Simulation summary

Ta-Mo compound TaMo$_{7}$ in Immm, pH: 7 | a Pourbaix diagram (r2SCAN, with tabulated energies of ions and oxides) | aqueous decomposition free energy ΔG$_{pbx}$ at 1.23 V and pH 7 7.67 eV atom⁻¹ | atomic fraction lost to dissolution or gas evolution at pH 7 and 1.23 V (excluding O and H) 86 % | V(O-containing solid products)/V(parent) at pH 7, E = 1.23 V 0.4
NbNiAl in Imma, pH: 7 | a Pourbaix diagram (r2SCAN, with tabulated energies of ions and oxides) | aqueous decomposition free energy ΔG$_{pbx}$ at 1.23 V and pH 7 6.16 eV atom⁻¹ | atomic fraction lost to dissolution or gas evolution at pH 7 and 1.23 V (excluding O and H) 33 % | V(O-containing solid products)/V(parent) at pH 7, E = 1.23 V 1.7